DFT results

Compound & Space group & Functional & Remark & Result & expt. \\
\hline
TlMnBr3 & No. 62 & HSEsol & - & largest site-resolved magnetic moment 4.51 μ_B; magnetization 0.00 T; lowest energy among non-FM spin configurations, referenced to FM -37 meV per magnetic atom & - \\
Sr2CaMn6O9 & No. 71 & r2SCAN+U & - & largest site-resolved magnetic moment 3.98 μ_B; magnetization 0.00 T; lowest energy among non-FM spin configurations, referenced to FM -116 meV per magnetic atom & - \\
Ti3BeB5 & Cmcm & r²SCAN & the magnetic order is undecided & largest site-resolved magnetic moment 0.28 μ_B; magnetization 0.08 T; magnitude of the spin polarization at the Fermi level 35 %; lowest energy among non-FM spin configurations, referenced to FM 3 meV per magnetic atom & - \\
PdF2 & Pa-3 & r²SCAN & - & largest site-resolved magnetic moment 1.36 μ_B; magnetization 0.00 T; lowest energy among non-FM spin configurations, referenced to FM -90 meV per magnetic atom & - \\
Fe2O(PO4) & No. 15 & r2SCAN+U & - & largest site-resolved magnetic moment 3.93 μ_B; magnetization 0.00 T; lowest energy among non-FM spin configurations, referenced to FM -58 meV per magnetic atom & Fe2O(PO4) (Pnma): ordered moment 4.22 μB (for Fe, the larger of two iron sites, at 12.1 K) \\
CaVO2 & No. 166 & r2SCAN+U & - & largest site-resolved magnetic moment 2.20 μ_B; magnetization 0.00 T; lowest energy among non-FM spin configurations, referenced to FM -129 meV per magnetic atom & - \\
Y4Sc7ZrO16 & No. 6 & r²SCAN & the magnetic order is undecided & largest site-resolved magnetic moment 0.35 μ_B; magnetization 0.05 T; magnitude of the spin polarization at the Fermi level 9 % & - \\
Cu2FeRhO4 & No. 10 & r2SCAN+U & - & largest site-resolved magnetic moment 3.98 μ_B; magnetization 0.00 T; lowest energy among non-FM spin configurations, referenced to FM -8 meV per magnetic atom & - \\
Cs2NaFeF6 & Fm-3m & r²SCAN & - & largest site-resolved magnetic moment 4.04 μ_B; magnetization 0.00 T; lowest energy among non-FM spin configurations, referenced to FM -1 meV per magnetic atom & - \\
Ba6SrNi2O9 & No. 107 & r2SCAN+U & - & largest site-resolved magnetic moment 1.62 μ_B; magnetization 0.00 T; lowest energy among non-FM spin configurations, referenced to FM -17 meV per magnetic atom & - \\
Ni5O8 & No. 186 & r2SCAN+U & - & largest site-resolved magnetic moment 1.68 μ_B; magnetization 0.00 T; lowest energy among non-FM spin configurations, referenced to FM -85 meV per magnetic atom & - \\
FeTe & No. 67 & r²SCAN & - & largest site-resolved magnetic moment 3.10 μ_B; magnetization 0.00 T & FeTe (P4/nmm): ordered moment 2 μB (for Fe, approximate value, slight excess Fe, neutron diffraction) \\
VWO4 & No. 30 & r2SCAN+U & - & largest site-resolved magnetic moment 1.59 μ_B; magnetization 0.54 T; lowest energy among non-FM spin configurations, referenced to FM 12 meV per magnetic atom & - \\
CoNi2 & Cmcm & r²SCAN & - & largest site-resolved magnetic moment 2.06 μ_B; magnetization 1.23 T; magnitude of the spin polarization at the Fermi level 69 %; lowest energy among non-FM spin configurations, referenced to FM 96 meV per magnetic atom & - \\
MgPt3O6 & R3 & HSE06 & the magnetic order is undecided & largest site-resolved magnetic moment 1.15 μ_B; magnetization 0.00 T; lowest energy among non-FM spin configurations, referenced to FM -1 meV per magnetic atom & - \\
NaIn2N2 & R-3m & r2SCAN+rVV10 & - & largest site-resolved magnetic moment 0.25 μ_B; magnetization 0.00 T; lowest energy among non-FM spin configurations, referenced to FM -7 meV per magnetic atom & - \\
ZrFeRuSn & No. 216 & r2SCAN+rVV10 & - & largest site-resolved magnetic moment 1.18 μ_B; magnetization 0.00 T; lowest energy among non-FM spin configurations, referenced to FM -34 meV per magnetic atom & - \\
Ba8O7 & Fm-3m & r2SCAN+rVV10 & the magnetic order is undecided & largest site-resolved magnetic moment 0.05 μ_B; magnetization 0.04 T; magnitude of the spin polarization at the Fermi level 3 % & - \\
CuFeTeSe & No. 25 & r²SCAN & - & largest site-resolved magnetic moment 3.38 μ_B; magnetization 0.00 T; lowest energy among non-FM spin configurations, referenced to FM -333 meV per magnetic atom & - \\
NbVO4 & No. 13 & r2SCANh & - & largest site-resolved magnetic moment 1.51 μ_B; magnetization 0.00 T; lowest energy among non-FM spin configurations, referenced to FM -12 meV per magnetic atom & - \\
TiNbVO6 & No. 4 & r²SCAN & the magnetic order is undecided & largest site-resolved magnetic moment 1.45 μ_B; magnetization 0.24 T; lowest energy among non-FM spin configurations, referenced to FM -1 meV per magnetic atom & - \\
CsRbZn2MnTe4 & No. 46 & r2SCAN+rVV10 & - & largest site-resolved magnetic moment 4.33 μ_B; magnetization 0.00 T; lowest energy among non-FM spin configurations, referenced to FM -8 meV per magnetic atom & - \\
YMnGa & No. 189 & r²SCAN & the magnetic order is undecided & largest site-resolved magnetic moment 4.02 μ_B; magnetization 0.00 T; magnitude of the spin polarization at the Fermi level 0.00 %; lowest energy among non-FM spin configurations, referenced to FM -181 meV per magnetic atom & - \\
KCr3S3 & No. 176 & r²SCAN & - & largest site-resolved magnetic moment 3.05 μ_B; magnetization 0.00 T; lowest energy among non-FM spin configurations, referenced to FM -353 meV per magnetic atom & - \\
AlWO3 & R3c & r2SCAN+U & - & largest site-resolved magnetic moment 1.47 μ_B; magnetization 0.00 T; lowest energy among non-FM spin configurations, referenced to FM -21 meV per magnetic atom & - \\
ErMn2H6 & No. 216 & r²SCAN & 4f moments left out & largest site-resolved magnetic moment 4.14 μ_B; magnetization 0.00 T; lowest energy among non-FM spin configurations, referenced to FM -29 meV per magnetic atom & - \\
TiGeTe3 & No. 160 & r2SCAN+D4 & the magnetic order is undecided & largest site-resolved magnetic moment 0.10 μ_B; magnetization 0.01 T; magnitude of the spin polarization at the Fermi level 15 %; lowest energy among non-FM spin configurations, referenced to FM 0.0 meV per magnetic atom & - \\
MgV2N3 & No. 194 & r²SCAN & the magnetic order is undecided & largest site-resolved magnetic moment 0.23 μ_B; magnetization 0.15 T; magnitude of the spin polarization at the Fermi level 62 %; lowest energy among non-FM spin configurations, referenced to FM 1 meV per magnetic atom & - \\
Ca2InS3 & No. 164 & r2SCAN+rVV10 & - & largest site-resolved magnetic moment 0.21 μ_B; magnetization 0.00 T; magnitude of the spin polarization at the Fermi level 0.00 %; lowest energy among non-FM spin configurations, referenced to FM -5 meV per magnetic atom & - \\
Fe3Co9Si4 & Cmmm & r²SCAN & - & largest site-resolved magnetic moment 3.03 μ_B; magnetization 1.41 T; magnitude of the spin polarization at the Fermi level 99 %; lowest energy among non-FM spin configurations, referenced to FM 81 meV per magnetic atom & - \\
BaC & I41/amd & r²SCAN & - & largest site-resolved magnetic moment 0.08 μ_B; magnetization 0.13 T; magnitude of the spin polarization at the Fermi level 8 % & - \\
CaNi3O5 & No. 11 & r²SCAN & - & largest site-resolved magnetic moment 1.23 μ_B; magnetization 0.00 T; magnitude of the spin polarization at the Fermi level 0.00 %; lowest energy among non-FM spin configurations, referenced to FM -20 meV per magnetic atom & - \\